Simulation summary

BaGeAs2O8 in C2/m, -3% biaxial strain in the (001) plane; hybrid DFT (HSE06); calculated Eg 5.25 eV
RbNaMgZnAs2 in Pmm2; PBE0-1/3; calculated Eg 2.02 eV
HfRh6Ga in #123; hybrid DFT (HSE06); calculated Eg 0.00 eV
Fe2CoSn in #216; DFT (r2SCAN); calculated Eg 0.00 eV
ordered Ga0.5Al0.5P0.25As0.75 in #38; B1WC; calculated Eg 1.92 eV
K2MgGeO4 in #82; DD-r2SCANH; calculated Eg 7.66 eV
Na2PbSnCl6 in #146; B3LYP+SOC; calculated Eg 4.10 eV
CsCu2BiCl6 in #148, at 0.5 GPa; hybrid DFT (HSE06); calculated Eg 3.54 eV
Ca2Cd2AsS2Cl in #44; r2SCAN+D3(BJ)-ATM; calculated Eg 0.87 eV
anatase TiO2, +0.5% uniaxial strain along [110]; DD-RSH-CAM; calculated Eg 4.46 eV; vs measured: unstrained TiO2 (anatase, I41/amd): band gap = 3.2 eV (bulk value)
Au2S in #224, -0.8% uniaxial strain along [111]; GLLB-SC; calculated Eg 3.38 eV
stishovite (SiO2) in #136; LDA (VWN); calculated Eg 5.52 eV; vs measured: optical gap = 8.75 eV (single crystal, 290 K, optical absorption threshold)
B2NAs in #115, at 2.5 GPa; SCAN (remark: doubtful: the gap is so narrow that the bands may be crossed or inverted); calculated Eg 0.12 eV
Cd2MgS2Te in P3m1; PBE0; calculated Eg 1.71 eV
ordered Sn0.25Ge0.75 in #160, +1.5% biaxial strain in the (0001) plane, other dimensions held; DFT-PBEsol; calculated Eg 0.00 eV
Cd3Hg2Zn3S8 in P3m1, -2% biaxial strain in the (0001) plane; DFT (r2SCAN); calculated Eg 0.91 eV